First-principles data

Q: What does HSE06 give for La3ZnCd2 in P4/mmm (on the lattice of La3ZnIn2)?
A: The theoretical band-gap energy is 0.00 eV.

Q: What does HSE06 give for germanium monoxide (GeO) in Imm2 (under an applied pressure of 4 GPa)?
A: The theoretical band-gap energy is 2.51 eV.

Q: What does HSE06 give for the Ni-Au-In compound Ni3AuIn4 in Im-3m?
A: The bulk modulus K is 122 GPa.

Q: What does r2SCAN give for α-PbO2 in Pbcn (+1% uniaxial strain along [100])?
A: The frequency of the lowest Γ-point optical mode (negative values denote imaginary frequencies) is 82.05 cm⁻¹.

Q: What does PET-OMat-S (machine-learned potential) give for the Ir-Rh-Cd-Ga compound IrRhCdGa in F-43m (remark: without LO-TO splitting)?
A: The highest phonon wavenumber at q = 0 (without LO–TO splitting) is 201 cm⁻¹.

Q: What does PET-MAD-S 1.6 (machine-learned potential) give for the Y-Au-Ag compound Y3Au2Ag in P4/mmm?
A: The Hill-averaged shear modulus G_H is 29.63 GPa, the Young's modulus E in the Hill approximation is 78.54 GPa, the second-order elastic constant C11 is 113.5 GPa, the second-order elastic constant C12 is 56.47 GPa, the second-order elastic constant C13 is 56.10 GPa and the second-order elastic constant C33 is 110.0 GPa.

Q: What does HSE06 give for Be2GeSiP4 in I-4?
A: The electron band mass is 0.33 m_0.

Q: What does TASK give for the Cu-Pb-Bi compound CuPbBi in F-43m?
A: The DOS within ~0.2 eV of E_F is 0.202 states/eV per atom and the mean magnitude of the group velocity on the Fermi surface is 5.272 10⁵ m/s.

Q: What does HISS give for ordered KTe0.5Se1.5 in Cc?
A: The theoretical band-gap energy is 2.90 eV.

Task: estimate the HSE06 result for tellurium dioxide (TeO2) in Fdd2.
Answer: theoretical smallest valence-to-conduction band gap at the same k-point 5.132 eV
Experiment gives TeO2 (alpha-TeO2 (paratellurite), P41212) a smallest direct gap of 3.79 eV (powder, diffuse reflectance spectroscopy).

Task: estimate the LDA result for In2GaTe2Se in P-3m1 (ε_biax = +1.5% in the (11-20) plane).
Answer: average volume per atom 25.9 Å^3/atom

Q: What does HISS+SOC give for the Ta-Nb compound Ta3Nb4 in I4/mmm (ε_biax = -1.6% in the (001) plane)?
A: The theoretical band-gap energy is 0.00 eV.

Q: What does PBEsol+SOC give for the zirconium iridium arsenide ZrIr2As2 in I4/mmm (using the ZrCo2As2 cell parameters)?
A: The DOS within ~0.2 eV of E_F is 0.655 states/eV per atom.

Q: What does HSE06 give for half-Heusler NbIrSn (ε_biax = -0.8% in the (001) plane)?
A: The theoretical band-gap energy is 1.29 eV.

Q: What does PBEsol+D3(BJ) give for Ba3BPO3 in P63/mmc?
A: The theoretical smallest valence-to-conduction band gap at the same k-point is 1.734 eV.

Q: What does PBEsol give for CsGaTe2 in P-1 (remark: without LO-TO splitting)?
A: The highest phonon wavenumber at q = 0 (without LO–TO splitting) is 229 cm⁻¹.

Q: What does PBEsol give for the lanthanum gold fluoride LaAuF6 in Fm-3m (remark: doubtful)?
A: The average volume per atom is 21.3 Å^3/atom.

Q: What does rMS-RPBEl give for the Ta-Fe-Co-Pt compound Ta2FeCoPt4 in Cmmm (remark: doubtful: it includes the strain energy of another functional's geometry)?
A: The formation enthalpy is -0.65 eV atom⁻¹.

Q: What does optPBE-vdW give for TiMo2AlC2 in P63/mmc?
A: The average volume per atom is 12.3 Å^3/atom.

Q: What does PBEsol give for MnPt3 in Pm-3m (on the lattice of MnFe3)?
A: The frequency of the lowest Γ-point optical mode (negative values denote imaginary frequencies) is 239.7 cm⁻¹.

Task: estimate the PBEsol result for the rubidium rhodium selenide RbRhSe2 in R-3m.
Answer: Debye temperature (elastic) 260.6 K

Task: estimate the r2SCAN result for V3Ag in Cmmm.
Answer: formation enthalpy 0.15 eV atom⁻¹

Task: estimate the r2SCAN result for SbNO in Cc (ε_biax = +0.5% in the (001) plane).
Answer: unit-cell parameter a 7.880 Å, lattice parameter b 7.880 Å, cell length c 5.292 Å, mass per unit volume 4.132 g cm⁻³, mean nearest-neighbour distance 1.931 Å and shortest bond length from Sb to its first coordination sphere 1.926 Å

Task: estimate the vdW-DF result for HfZr3O8 in P1.
Answer: theoretical band-gap energy 3.73 eV